Simulation summary

Task: estimate the hybrid DFT (HSE06) result for the (100) surface of ScSeS in P-1 (3.7 Å film).
Answer: calculated lowest direct bandgap 1.530 eV

Q: What does hybrid DFT (HSE06) give for the PSbSnZn(010) surface in #9 (4.2 Å film)?
A: The calculated lowest direct bandgap is 1.533 eV.

Task: estimate the DFT (PBEsol) result for the ordered Sn<sub>0.2</sub>Ge<sub>0.8</sub>S<sub>0.2</sub>Se<sub>0.8</sub>(11-20) surface in #160 (3.9 Å film).
Answer: calculated lowest direct bandgap 1.042 eV

Q: What does HSE12 give for the BeHgS<sub>2</sub>(11-20) surface in #160 (5.6 Å film)?
A: The calculated lowest direct bandgap is 3.175 eV.

Task: estimate the hybrid DFT (HSE06) result for the AcCsTe<sub>2</sub>(11-20) surface in #166 (4.8 Å film).
Answer: calculated lowest direct bandgap 3.052 eV

In the lab, Be3N2 (Ia-3) shows a band gap of 3.8 eV (film, ellipsometry).
Q: What does DFT (PBEsol) give for the Be<sub>3</sub>N<sub>2</sub>(10-10) surface in #194 (4.9 Å film)?
A: The calculated lowest direct bandgap is 2.986 eV.

In experiments on Pb0.8Sn0.2Te (alloy, Fm-3m), the band gap is 0.21 eV (300 K, p-type, electrolyte contact, near-surface region, capacitance-voltage extrapolation).
Q: What does HSE03 give for Pb4SnTe5 in I4/mmm?
A: The calculated lowest direct bandgap is 0.788 eV.

Task: estimate the hybrid DFT (HSE06) result for the ordered Mg<sub>0.2</sub>Cd<sub>0.8</sub>O(110) surface in #139 (4.6 Å film).
Answer: calculated lowest direct bandgap 2.071 eV

Task: estimate the DFT (PBEsol) result for Al<sub>2</sub>MoO<sub>6</sub> in #136.
Answer: calculated lowest direct bandgap 0.843 eV

Task: estimate the r2SCAN+D3(BJ) result for the CdS<sub>2</sub>TeZn<sub>2</sub>(11-20) surface in #156 (4.1 Å film).
Answer: calculated lowest direct bandgap 2.728 eV

Task: estimate the HISS result for the (100) surface of CdZn2S3 in Imm2 (7.7 Å film).
Answer: calculated lowest direct bandgap 3.693 eV

Q: What does DFT (LDA) give for the ordered Cd<sub>0.25</sub>Hg<sub>0.75</sub>Te(11-20) surface in #160 (6.9 Å film)?
A: The calculated lowest direct bandgap is 1.167 eV.

Task: estimate the HSE06+D3(BJ) result for Sn5S8Se2 in C2/m.
Answer: calculated lowest direct bandgap 1.745 eV and directional harmonic mean hole mass ⟨1/m<sub>h</sub>*⟩⁻¹ 0.603 m_e

Task: estimate the hybrid DFT (HSE06) result for Cd5SSe4 in I-4m2.
Answer: calculated lowest direct bandgap 1.553 eV

Q: What does HLE16 give for S<sub>4</sub>Te<sub>2</sub>W<sub>3</sub> in #8?
A: The calculated lowest direct bandgap is 1.458 eV.

Q: What does EV93 give for a two-dimensional (2D) nanosheet of HgO<sub>3</sub>V in #2 (1 layer)?
A: The calculated lowest direct bandgap is 2.434 eV.